Calculated properties

## Ca2Ni2Zn (space group No. 71), -0.8% biaxial strain in the (100) plane
hybrid DFT (HSE06) results
remark: without LO-TO splitting
highest Γ-point phonon frequency: 211 1/cm

## pyrite-type platinum diantimonide (space group No. 205)
DFT (PBEsol) results
remark: without LO-TO splitting
highest Γ-point phonon frequency: 193 1/cm
lab value: highest zone-centre phonon 202 cm⁻¹ (single crystal, 295 K, far-infrared reflectivity)

## Ni3Ga2Zn (space group P-3m1)
DFT (PBEsol) results
remark: without LO-TO splitting
highest Γ-point phonon frequency: 240 1/cm

## AlKS2 (space group No. 115)
DFT-LDA results
remark: without LO-TO splitting
highest Γ-point phonon frequency: 487 1/cm

## AuGaS2 (space group No. 166)
MACE-MPA-0 (machine-learned potential) results
remark: without LO-TO splitting
highest Γ-point phonon frequency: 408 1/cm

## BaCrO3 (space group No. 221), on the lattice of BaMoO3
DFT (PBEsol) results
remark: without LO-TO splitting
highest Γ-point phonon frequency: 400 1/cm

## fluorite-type AuIn2
HISS results
remark: without LO-TO splitting
highest Γ-point phonon frequency: 123 1/cm

## Hf3S5Se (space group No. 146)
PET-OMat-S+D3(BJ) (machine-learned potential) results
remark: without LO-TO splitting
highest Γ-point phonon frequency: 323 1/cm